Simulation summary

Within DFT-PBEsol, H2 Pb1 (P42/mnm, #136) (under 16 GPa) (remark: without LO-TO splitting) is found to have a highest zone-center phonon of 1401 cm⁻¹. Experimentally, Si0.5Ge0.5 (diamond-type random alloy, Fd-3m) has a highest zone-centre phonon of 490 cm⁻¹ (film, 300 K, Raman scattering). Ge1 Si1 (Pmma, #51) ((100) biaxial strain, ε_∥ = +2.4%, ε_⊥ = 0) was studied in PW91 (remark: without LO-TO splitting), where its highest zone-center phonon equals 446 cm⁻¹. Cu6 Mg1 O4 (P63mc, #186) was studied in MACE-MPA-0 (machine-learned potential) (remark: without LO-TO splitting), where its highest zone-center phonon equals 534 cm⁻¹. As measured, BiVO4 (I41/amd) has a highest zone-centre phonon of 858 cm⁻¹ (Raman). tetragonal zircon BiVO4 (I41/amd) was studied in DFT-PBE (remark: without LO-TO splitting), where its highest zone-center phonon equals 838 cm⁻¹. Within Stillinger-Weber (force field), Cd4 S3 Te1 (P3m1, #156) (remark: without LO-TO splitting) is found to have a highest zone-center phonon of 368 cm⁻¹. Within DFT-PBEsol, O1 Rb1 Se1 Y1 (Pmm2, #25) (remark: without LO-TO splitting) is found to have a highest zone-center phonon of 415 cm⁻¹. C1 N2 Nb2 Ti1 (P-3m1, #164) was studied in PET-OMat-S (machine-learned potential) (remark: without LO-TO splitting), where its highest zone-center phonon equals 618 cm⁻¹. Cd1 Pb1 S4 Sn2 (C2/m, #12) was studied in DFT (LDA) (remark: without LO-TO splitting), where its highest zone-center phonon equals 241 cm⁻¹. In experiments on unstrained PbTiO3 (tetragonal, P4mm), the highest zone-centre phonon is 794 cm⁻¹ (single crystal, A1(LO3) mode, Raman). tetragonal PbTiO3 (P4mm, #99) (uniaxial strain ∥ [100]: -1.5%) was studied in PET-OMAD-S (machine-learned potential) (remark: without LO-TO splitting), where its highest zone-center phonon equals 668 cm⁻¹. As measured, ScN (Fm-3m) has a highest zone-centre phonon of 340.7 cm⁻¹ (film, spectroscopic ellipsometry). Within PW91, rock-salt ScN (Fm-3m) (remark: without LO-TO splitting) is found to have a highest zone-center phonon of 282 cm⁻¹. Measurements on MoSe2 (bilayer, P63/mmc) find a highest zone-centre phonon of 354 cm⁻¹ (few layers, 2 layers, 4 K, near-resonant Raman). Within DFT (LDA), 3R-MoSe2 ((0001) biaxial strain, ε_∥ = -3%, ε_⊥ = 0) (remark: without LO-TO splitting) is found to have a highest zone-center phonon of 360 cm⁻¹. HfWTi3C5 (R3m) was studied in PET-OMat-S (machine-learned potential) (remark: without LO-TO splitting), where its highest zone-center phonon equals 701 cm⁻¹. Sc2Te3 (C2/c) (+3% biaxial strain in the (001) plane) was studied in DFT-PBEsol (remark: without LO-TO splitting), where its highest zone-center phonon equals 224 cm⁻¹. Within SevenNet-l3i5 (machine-learned potential), Al2 C4 Ti3 V3 (P-3m1, #164) (remark: without LO-TO splitting) is found to have a highest zone-center phonon of 711 cm⁻¹. Within PET-OMAD-S (machine-learned potential), Al3 As4 Ga1 (P-4m2, #115) (remark: without LO-TO splitting) is found to have a highest zone-center phonon of 380 cm⁻¹. When unstrained Ge3N4 (Fd-3m) is measured, the highest zone-centre phonon is 856 cm⁻¹ (powder, Raman spectroscopy). Within DFT-PBE, β-Ge3N4 (+1.6% axial strain along [0001] at fixed cross-section) (remark: without LO-TO splitting) is found to have a highest zone-center phonon of 848 cm⁻¹.